Computed values

We ran PBE+U on SrFe2Nb2O9 (space group Aea2) and found that its V/N is 14.5 Å³/atom.
When ordered Mg0.5Zn0.5F2 (space group Cmmm) is calculated with PBE+D4, the V/N is 11.8 Å³/atom.
We ran PBEsol on ordered GaSb0.5As0.5 (space group P3m1) and found that its V/N is 25.6 Å³/atom.
We ran PET-OMAD-S (machine-learned potential) on YSc2In3N6 (space group C2/m) (under uniaxial strain of +1.6% in the [010] direction) and found that its V/N is 12.5 Å³/atom.
When B2 NiTi (space group Pm-3m) is calculated with PBE, the V/N is 13.6 Å³/atom. As measured, NiTi (P21/m) has a volume of 13.70 Å³/atom (diffraction).
We ran rev-vdW-DF2 on FeWS3Se (space group P3m1) (pressure: 1.5 GPa) and found that its V/N is 17.1 Å³/atom.
We ran PBEsol on ZnGeN2 (space group P3m1) and found that its V/N is 11.5 Å³/atom. Experiment gives ZnGeN2 (Pna21) a volume of 11.40 Å³/atom (diffraction).
When Ba2RuSnO6 (space group P4/mmm) is calculated with PET-OMat-S (machine-learned potential), the V/N is 14.0 Å³/atom.
We ran r2SCAN on W2MoO9 (space group Cmmm) ((001) biaxial strain, ε = -1.5%) and found that its V/N is 14.6 Å³/atom.
When K2Ag4Co2O5 (space group P21/c) is calculated with PBE+U, the V/N is 17.8 Å³/atom.
We ran r²SCAN+D3(BJ) on Al2GaP3 (space group Cc) (+1.5% biaxial strain in the (001) plane) and found that its V/N is 20.8 Å³/atom.
When CoNiSi4 (space group R-3m) (at 2.5 GPa) is calculated with rev-vdW-DF2, the V/N is 12.7 Å³/atom.
When LiBiO3 (space group R-3) is calculated with SevenNet-0+D3(BJ) (machine-learned potential), the V/N is 12.5 Å³/atom.
When Zr2N2O (space group C2/m) is calculated with PBE, the V/N is 12.3 Å³/atom.
When Ca3BN3 (space group P4/mmm) is calculated with PBEsol, the V/N is 14.3 Å³/atom. Experiment gives it a volume of 14.78 Å³/atom (diffraction).
We ran PBEsol+D3(BJ)+SOC on Al4TeSeS2 (space group P3m1) and found that its V/N is 23.1 Å³/atom.